crystal & symmetry & case & theory & remark & result & measured \\
\hline
PtV2Ge4 & R-3m, #166 & at the lattice parameters of PtNi2Ge4 & HISS & - & density of states within about 0.2 eV of the Fermi energy 0.208 states/eV per atom; spin polarization near EF 41.62 %; highest spin moment of any atom 2.099 μB & - \\
CuSnPAs & I212121, #24 & - & DFT-HSE06 & - & density of states within about 0.2 eV of the Fermi energy 0.419 states/eV per atom & - \\
Mg2NiGaO6 & R3, #146 & - & vdW-DF2 & - & density of states within about 0.2 eV of the Fermi energy 0.556 states/eV per atom; spin polarization near EF -77.74 %; highest spin moment of any atom 0.194 μB & - \\
CaAuZn2Ga & I4mm & on the lattice of SrAuZn2Ga & DFT-HSE06 & - & density of states within about 0.2 eV of the Fermi energy 0.406 states/eV per atom & - \\
L12 Fe3Ge & - & ε_[001] = -2%, uniaxial & WC & - & density of states within about 0.2 eV of the Fermi energy 0.778 states/eV per atom; average electron speed at the Fermi level 2.308 10⁵ m/s; spin polarization near EF -60.39 %; highest spin moment of any atom 2.179 μB & unstrained Fe3Ge (Pm-3m): ordered moment = 2.2 μB (for Fe, by magnetisation measurements) \\
CoPdGeSi3 & R3m, #160 & at the lattice parameters of CoNiGeSi3 & HSE12+SOC & - & density of states within about 0.2 eV of the Fermi energy 0.139 states/eV per atom & - \\
CePtPO & P4/nmm, #129 & - & revTPSS & - & density of states within about 0.2 eV of the Fermi energy 1.294 states/eV per atom & - \\
manganese aluminum & P4/mmm, #123 & - & DFT-r2SCAN & - & density of states within about 0.2 eV of the Fermi energy 0.520 states/eV per atom; average electron speed at the Fermi level 5.178 10⁵ m/s; spin polarization near EF -46.05 %; highest spin moment of any atom 2.795 μB & MnAl (τ, P4/mmm): ordered moment = 1.94 μB (for Mn) \\
Fe6AlGe & P-6m2, #187 & ferromagnetic (0001) sheets with alternating magnetization & HISS & - & density of states within about 0.2 eV of the Fermi energy 0.266 states/eV per atom; spin polarization near EF 9.59 %; highest spin moment of any atom 2.865 μB & - \\
HgF & P63mc & - & r2SCAN+D3(BJ) & - & density of states within about 0.2 eV of the Fermi energy 0.265 states/eV per atom; average electron speed at the Fermi level 7.232 10⁵ m/s; relative total energy (I4/mmm phase taken as zero) 350.0 meV/atom & - \\
Sn2Si4GeC & Pm, #6 & under an applied pressure of 4.5 GPa & DFT-PBEsol & - & density of states within about 0.2 eV of the Fermi energy 0.137 states/eV per atom & - \\
NpCo2 & Fd-3m, #227 & - & DFT-r2SCAN & doubtful & density of states within about 0.2 eV of the Fermi energy 1.677 states/eV per atom; spin polarization near EF 59.39 %; highest spin moment of any atom 3.348 μB & ordered moment = 0.5 μB (cubic Laves phase (MgCu2 type), for Np, neutron diffraction or Mössbauer) \\
Ti2VSi3 & Amm2, #38 & (010) biaxial strain, ε = +1% & DFT-r2SCAN & - & density of states within about 0.2 eV of the Fermi energy 0.534 states/eV per atom; E(ε) − E(0) 1.769 meV/atom; mean in-plane stress σ∥ (positive = tensile) 2.288 GPa & - \\
TiNi5Cu2 & I4/mmm, #139 & (001) biaxial strain, ε = +1.6% & DFT-HSE06 & - & density of states within about 0.2 eV of the Fermi energy 0.194 states/eV per atom; E(ε) − E(0) 2.378 meV/atom; mean in-plane stress σ∥ (positive = tensile) 2.120 GPa & - \\
Fe2PtAlC & P4/mmm, #123 & - & DFT (LDA) & - & density of states within about 0.2 eV of the Fermi energy 0.903 states/eV per atom; spin polarization near EF -43.60 %; highest spin moment of any atom 0.609 μB & - \\
Au4Pt3 & Imm2 & on the lattice of Ru4Pt3 & GAM & - & density of states within about 0.2 eV of the Fermi energy 0.609 states/eV per atom & - \\
Rh3PtCu & R3m, #160 & under an applied pressure of 2.5 GPa & DFT-PBEsol & - & density of states within about 0.2 eV of the Fermi energy 1.347 states/eV per atom & - \\
V5Co & Cmmm, #65 & - & OFR2 & - & density of states within about 0.2 eV of the Fermi energy 0.918 states/eV per atom & - \\
TaRu3 & I4/mmm, #139 & - & OFR2 & - & density of states within about 0.2 eV of the Fermi energy 1.025 states/eV per atom; average electron speed at the Fermi level 4.405 10⁵ m/s & - \\
Ca3YPt4 & I4/mmm, #139 & ε_[001] = -1.5%, uniaxial & r2SCAN+D3(BJ) & - & density of states within about 0.2 eV of the Fermi energy 0.296 states/eV per atom; E(ε) − E(0) 1.178 meV/atom; uniaxial tensile stress (negative in compression) -1.229 GPa & - \\
Ca2Pt2Hg & Immm, #71 & at the lattice parameters of Ca2Pt2Zn & HISS+SOC & - & density of states within about 0.2 eV of the Fermi energy 0.321 states/eV per atom & - \\
Fe2PtAu3Ir2 & Pmmm, #47 & (010) biaxial strain, ε = -1.6% & DFT-PBEsol & - & density of states within about 0.2 eV of the Fermi energy 1.015 states/eV per atom; spin polarization near EF -47.99 %; highest spin moment of any atom 3.137 μB; E(ε) − E(0) 6.490 meV/atom; mean in-plane stress σ∥ (positive = tensile) -4.493 GPa & - \\
Sc6O & P-31m, #162 & - & MS1 & - & density of states within about 0.2 eV of the Fermi energy 1.453 states/eV per atom & - \\
CrRh4NiZn2 & P4/mmm, #123 & - & optB86b-vdW & - & density of states within about 0.2 eV of the Fermi energy 1.278 states/eV per atom & - \\
AuCu & Pm-3m & - & DFT (LDA) & - & density of states within about 0.2 eV of the Fermi energy 0.306 states/eV per atom; average electron speed at the Fermi level 10.79 10⁵ m/s & - \\
TiMoRu2 & P4/mmm, #123 & - & DFT-r2SCAN & doubtful: the average over energy may be far from the value at the Fermi level itself, and can even change the other way & density of states within about 0.2 eV of the Fermi energy 0.702 states/eV per atom & - \\
CaCuO2 & Cmmm, #65 & (010) biaxial strain, ε = +1.5% & OFR2 & - & density of states within about 0.2 eV of the Fermi energy 0.271 states/eV per atom & - \\
Ir2Cu5 & R-3m, #166 & - & optPBE-vdW & - & density of states within about 0.2 eV of the Fermi energy 0.577 states/eV per atom & - \\
MnB2 & P6/mmm & - & DFT-PBEsol & not the ground state & density of states within about 0.2 eV of the Fermi energy 0.318 states/eV per atom; average electron speed at the Fermi level 4.913 10⁵ m/s; spin polarization near EF -2.62 %; G_Hill 185.3 GPa; Young's modulus E in the Hill approximation 456.3 GPa; elastic tensor component C11 641.3 GPa & - \\
NiCuAl & Imma, #74 & under an applied pressure of 1.5 GPa & r2SCAN-L & - & density of states within about 0.2 eV of the Fermi energy 0.506 states/eV per atom & - \\
Hf4N3 & R-3m, #166 & - & vdW-DF-cx & - & density of states within about 0.2 eV of the Fermi energy 0.396 states/eV per atom & - \\
Mn2FeSi & I4/mmm, #139 & - & DFT-PBEsol & doubtful & density of states within about 0.2 eV of the Fermi energy 0.854 states/eV per atom; spin polarization near EF 88.25 %; highest spin moment of any atom 2.358 μB; E_MAE (easy axis > 0) -0.012 meV/atom; MAE density (easy axis if positive) -0.183 MJ/m³; mL (most magnetic element) 0.006 μB & - \\